Computed values

According to HSE06+D3, a two-dimensional crystal of MgBrAt (C2/m) (1 layer) has a valence band maximum below the vacuum level of 6.4 eV.
According to DFT-r2SCAN, a neutral interstitial O atom in W2Pt3Pd (Pmm2) (36-atom cell) has a maximum host-atom displacement Δr_max of 0.211 angstrom.
According to DFT-PBEsol, a neutral Sb vacancy (site 1 of 3) in Sr2PtNi3Sb4 (P-4m2) (30-atom cell, from the pure elements) has an E_form of 1.8 eV.
At the DFT-HSE06 level, LaYCrN4 (110) (P2_1/m) (7.6 Å film) shows a calculated energy gap of 2.4 eV.
At the N12-SX level, the (001) surface of MnO2 (Fd-3m) (8.0 Å film) (remark: not the ground state) shows a valence band maximum below the vacuum level of 7.4 eV.
At the DFT-r2SCAN level, Mg3PtAu2 (110) (P4/mmm) (9.0 Å film) shows a surface formation energy of 1.0 J/m².
According to rev-vdW-DF2, HfSe2 (Pca21) has a calculated energy gap of 0.8 eV. In the lab, HfSe2 (P-3m1) shows a band gap of 1.31 eV (20 K, transmittance and thermoreflectance).
According to DFT-PBEsol, Cu3Nb2O8 (001) (P-1) (11.5 Å film) (remark: not the ground state) has a mean density of states in a window of roughly ±0.2 eV centred on E_F of 0.191 states/eV per atom, a DOS spin polarization near E_F of 38.01 % and a highest spin magnetic moment among all atomic sites of 0.574 Bohr magnetons.